Simulation summary

LDA predicts that Fe<sub>4</sub>Al<sub>3</sub> (I4/mmm) has a calculated energy gap of 0.00 eV.

B3LYP+SOC gives Cd6ZnS7 (R3m) a calculated energy gap of 2.40 eV.

DD-r2SCANH predicts that SO2 (Fdd2) has a calculated energy gap of 7.29 eV.

HSE03 predicts that LiBeAs (P4/nmm) has a calculated energy gap of 1.45 eV.

r²SCAN predicts that ScFeO<sub>3</sub> (Amm2) (remark: not the ground state) has a calculated energy gap of 0.59 eV.

LDA predicts that InGa<sub>4</sub>BP<sub>6</sub> (P3m1) has a calculated energy gap of 0.20 eV.

r²SCAN gives TaNb3Ni2 (Fmm2) a calculated energy gap of 0.00 eV.

BLYP predicts that Sb2Se5 (Fdd2) (remark: doubtful: it relaxed to a cell whose proportions differ from the given one's by over 8%) has a calculated energy gap of 1.30 eV.

HSE06 gives Hf<sub>2</sub>PbGeO<sub>8</sub> (Cmm2) a calculated energy gap of 2.92 eV.

M05 predicts that Mg2SSe (P-4m2) (+1% biaxial strain in the (100) plane) has a calculated energy gap of 5.19 eV.

Measurements on GaAs (zincblende, F-43m) find a band gap of 1.42 eV (300 K, spectroscopic ellipsometry). r2SCAN50 predicts that SC16 gallium arsenide (Pa-3) has a calculated energy gap of 2.05 eV.

In experiments on Cs2TeCl6 (Fm-3m), the optical gap is 2.51 eV (powder, optical absorption edge). HSE06 gives vacancy-ordered double perovskite cesium tellurium chloride a calculated energy gap of 3.55 eV.

HSE06 predicts that Cs2NaIrCl6 (Fm-3m) (+1.6% uniaxial strain along [110], other dimensions held) has a calculated energy gap of 3.06 eV.

LDA predicts that Li<sub>2</sub>SrS<sub>2</sub> (P-3m1) (fixed Li<sub>2</sub>SrSe<sub>2</sub> cell) has a calculated energy gap of 3.02 eV.

HSE06 predicts that Ge<sub>3</sub>Si<sub>2</sub>C (I-4m2) (remark: doubtful) has a calculated energy gap of 0.21 eV.

DD-r2SCANH predicts that Ag<sub>2</sub>SrCdCl<sub>6</sub> (R3) has a calculated energy gap of 5.26 eV.